| Compound | Space group | Case | Functional | Result | experimental value |
|---|---|---|---|---|---|
| rock salt GaTe | Fm-3m, cubic | pressurized to 6 GPa | MACE-MPA-0 (machine-learned potential) | V/N 23.7 Å³/atom | GaTe (C2/m) at ambient pressure: volume 29.94 Å³/atom (diffraction) |
| anatase TiO₂ | I4₁/amd, tetragonal | (001)-plane biaxial strain: -2% | PBE0 | calculated electronic band gap 4.69 eV | unstrained TiO2 (anatase, I41/amd): band gap 3.2 eV (bulk) |
| Mn1 Pt1 Si2 | P2₁, monoclinic | ferromagnetic | r2SCAN | average DOS within approximately ±0.2 eV of the Fermi level 0.423 states/eV per atom; DOS spin polarization near E_F -16.88 %; largest local magnetic moment (spin contribution) 2.374 Bohr magnetons | - |
| Ba2 Bi1 N6 Sc1 | P4/mmm, tetragonal | +0.8% axial strain in the [110] direction | PBEsol | average DOS within approximately ±0.2 eV of the Fermi level 1.036 states/eV per atom; strain-induced change in total energy 0.153 meV/atom; uniaxial stress (+ tensile, − compressive) 0.453 GPa | - |